{"formula": "HfTi3O8", "sg": "Immm", "xc": "SevenNet-l3i5+D3(BJ) (machine-learned potential)", "volume [Å³ per atom]": 11}
{"formula": "WO2Cl", "sg": "P4/mmm, #123", "case": "under biaxial strain of +1.6% in the (001) plane", "xc": "DFT (LDA)", "density [g/cm³]": 6.074, "mean distance to the nearest neighbour [Å]": 2.020}
{"formula": "Y2O3", "sg": "P21/m, #11", "case": "under biaxial strain of +0.75% in the (010) plane", "xc": "GLLB-SC", "hole mass (harmonic mean over directions) [m_e]": 1.404}
{"formula": "Li2Sn2O5", "sg": "Ccc2, #37", "case": "+1.5% strain along the [010] axis, no transverse cell relaxation", "xc": "rigid-ion Morse (force field)", "energy relative to the unstrained cell [meV/atom]": 0.832, "uniaxial stress, positive in tension [GPa]": 1.127}
{"formula": "Sb2O3", "sg": "P-3m1, #164", "case": "pressure: 3 GPa", "xc": "DFT-r2SCAN", "volume [Å³ per atom]": 14, "experiment": "Sb2O3 (Fd-3m) at ambient pressure: volume = 17.10 Å³/atom (diffraction)"}
{"formula": "HfNi4As2", "sg": "P42/mnm, #136", "xc": "DFT-PBE", "energy of formation [eV per atom]": -0.5}
{"formula": "cubic PbTiO3", "sg": "Pm-3m, #221", "case": "lattice fixed to that of BaTiO3", "xc": "DFT-PBE", "bulk modulus [GPa]": 146, "experiment": "unstrained PbTiO3 (tetragonal perovskite, P4mm): bulk modulus = 88 GPa (single crystal, Brillouin light scattering)"}
{"formula": "ZrNbW2N4", "sg": "Pmm2, #25", "case": "-1.5% equibiaxial strain in (001), other strain components zero", "xc": "DFT-r2SCAN", "remark": "doubtful", "energy relative to the unstrained cell [meV/atom]": 13.00}
{"formula": "zinc-blende SiGe", "xc": "HSE03+SOC", "calculated smallest direct gap [eV]": 2.366}
{"formula": "NbWO5", "sg": "Amm2, #38", "xc": "DFT-PBEsol", "density of states within about 0.2 eV of the Fermi level [states/eV per atom]": 0.540}
{"formula": "Au3AgSn4", "sg": "P2/m, #10", "xc": "DFT-PBE", "energy of formation [eV per atom]": -0.1}
{"formula": "Mg4HfSnO8", "sg": "P2/m, #10", "xc": "DFT-PBE", "mean electron mass [electron masses]": 0.40}